First-principles data

GGA-PBEsol gives tantalum niobium nitride (TaNbN2) [Imm2] a hole mass (harmonic mean over directions) of 0.162 m_e, a shear modulus (Hill average) of 260.0 GPa, a Young's modulus (Hill average) of 625.4 GPa, a Poisson's ratio (Hill average) of 0.203 and a longitudinal speed of sound in a polycrystal of 7.700 km/s.
GGA-PBE gives yttrium scandium indium nitride (Y3Sc2InN6) [P3m1] (+1% biaxial strain in the (0001) plane, other dimensions held) a hole mass (harmonic mean over directions) of 0.596 m_e, an energy relative to the unstrained cell of 3.308 meV/atom and a mean in-plane stress, positive in tension of 4.077 GPa.
GGA-PBEsol gives GeSiO4 [P-6m2] (remark: doubtful) a hole mass (harmonic mean over directions) of 1.848 m_e.
GGA-PBE gives calcium gallium oxide (CaGa4O7) [C2/c] (+1% biaxial strain in the (001) plane) (remark: doubtful) a hole mass (harmonic mean over directions) of 1.761 m_e.
GGA-PBEsol gives Ba2HfPbO6 [P4/mmm] (remark: doubtful) a hole mass (harmonic mean over directions) of 0.818 m_e.
GGA-PBE predicts that SrMgOS [R3m] (at 8 GPa) has a hole mass (harmonic mean over directions) of 0.632 m_e.
r²SCAN predicts that Cd2ZnSSe2 [I-4m2] has a hole mass (harmonic mean over directions) of 0.284 m_e, a shear modulus (Hill average) of 19.74 GPa, a Young's modulus (Hill average) of 53.26 GPa, an elastic constant C11 of 90.81 GPa and an elastic constant C12 of 32.71 GPa.
GGA-PBE predicts that BiCrO3 [R32] has a hole mass (harmonic mean over directions) of 0.780 m_e and a largest spin moment on one atom of 3.031 μB. Measurements on BiCrO3 (monoclinic distorted perovskite, C2/c) find an ordered moment of 2.55 μB (powder, for Cr, neutron diffraction).